DFT results

Sb₄P₃I₃ [Pm], external pressure of 4 GPa by PBEsol -> volume per atom 25.7 Å³/atom
TaZrN₂ [P-6m2], -2.25% uniaxial strain parallel to [11-20] by LDA -> volume per atom 10.8 Å³/atom
diamond-cubic Ge [Fd-3m] by PBEsol -> volume per atom 23.0 Å³/atom [experiment: volume 22.63 Å³/atom (diffraction)]
B2 ZnAu [Pm-3m] by PBE -> volume per atom 16.1 Å³/atom [experiment: volume 16.23 Å³/atom (diffraction)]
SnTiBa₂O₆ [P4/mmm], -0.75% uniaxial strain parallel to [100] by rigid-ion Morse (force field) -> volume per atom 13.4 Å³/atom
Ga₇N₂P₃As₂ [Cm] by PBEsol -> volume per atom 17.8 Å³/atom
1T-hafnium(IV) selenide [P-3m1], external pressure of 3 GPa by PBE+D3(BJ) -> volume per atom 22.6 Å³/atom
beta-NaFeO2-type zinc germanium dinitride, (100)-plane biaxial strain: -0.5% by PBE -> volume per atom 11.7 Å³/atom [experiment: unstrained ZnGeN2 (Pna21): volume 11.40 Å³/atom (diffraction)]
SnPt₂Si [Pmn2₁], (001)-plane biaxial strain: +1% by PET-OMAD-S (machine-learned potential) -> volume per atom 17.1 Å³/atom
Mo₃Ru₄ [R-3m] by PET-OMat-S (machine-learned potential) -> volume per atom 14.7 Å³/atom
VNCl [Cmmm] by PBE -> volume per atom 13.8 Å³/atom
antiperovskite Fe3GaN [Pm-3m], no spin by PBE -> volume per atom 10.4 Å³/atom